DFT results

HSE06 run on Sc2InAlN4 (Pm) finished: theoretical energy band gap = 2.9 eV
PET-OMAD-S (machine-learned potential) run on MgZnGe2O6 (R3) finished: polycrystalline transverse sound velocity = 3.750 km/s, θ_D^el = 582.0 K
PBEsol run on HfFe4Au (F-43m) finished: net spin moment = 1.2 μB/atom
r2SCAN run on D019 Ni3In, under uniaxial strain of -0.8% in the [1-100] direction finished: theoretical energy band gap = 0.0 eV; vs measured: unstrained Ni3In (P63/mmc): band gap 0 eV (a metal, no gap)
PET-OMat-S (machine-learned potential) run on HfNbV4 (F-43m) finished: E_f = 0.0 eV/atom
r2SCAN run on NiB (Cmcm), [100], [010] shear strain component = +2.25% finished: softest optical mode frequency at q = 0 (negative if unstable) = 204.5 cm⁻¹
r2SCAN run on RbAgI2O6 (Pm) finished: atomic volume = 18 Å³/atom
PET-OMAD-S (machine-learned potential) run on ZnInAlS4 (I-4) finished: softest optical mode frequency at q = 0 (negative if unstable) = 92.80 cm⁻¹, average lattice thermal conductivity at room temperature = 8.013 W/(m·K), lattice thermal conductivity perpendicular to the c axis at room temperature = 7.828 W/(m·K), κ_L,c(300 K) = 8.384 W/(m·K), directionally averaged lattice thermal conductivity at room temperature without isotope scattering = 8.156 W/(m·K)
r2SCAN run on GePb2 (P3m1) finished: ρ = 7.667 g/cm³, avg. NN distance r_NN = 2.775 Å, length of lattice vector a = 4.575 Å, cell parameter along the c axis = 23.28 Å, average nearest-neighbor distance at the 4-coordinate Pb site = 2.903 Å
r2SCAN-L run on Ga3Al2AsSb4 (Imm2), under uniaxial strain of -0.75% in the [010] direction finished: E_strain = 0.099 meV atom⁻¹, tension-positive uniaxial stress = -0.661 GPa
r2SCAN run on NaLiAg2Sr2S4 (Cm) finished: mean nearest-neighbour (NN) distance of lithium for a coordination number of 4 = 2.593 Å, mean nearest-neighbour (NN) distance of silver for a coordination number of 4 = 2.643 Å
PBEsol run on ordered Mg0.25Cd0.75Te (P3m1) finished: theoretical minimum direct band gap = 0.968 eV
PBEsol run on orthorhombic Cu2GeSe3 (Imm2) finished: softest optical mode frequency at q = 0 (negative if unstable) = 51.69 cm⁻¹, average lattice thermal conductivity at room temperature = 6.531 W/(m·K), directionally averaged lattice thermal conductivity at room temperature without isotope scattering = 6.630 W/(m·K); vs measured: thermal conductivity 2.4 W/(m K) (polycrystal, 298 K)
HISS run on TiTaAgAl (Pmmm), in the TiTaRuAl lattice finished: theoretical energy band gap = 0.0 eV
r2SCAN+rVV10 run on KMnF2Cl2 (P4/mmm) finished: N(E) within ~0.2 eV of E_F = 0.134 states/eV per atom, spin polarisation near the Fermi level = 100 %, maximum local spin moment = 3.857 Bohr magnetons
r2SCAN run on CaCd2ZnTe4 (R3m) finished: hole effective mass m_h* harmonically averaged over directions = 0.439 mₑ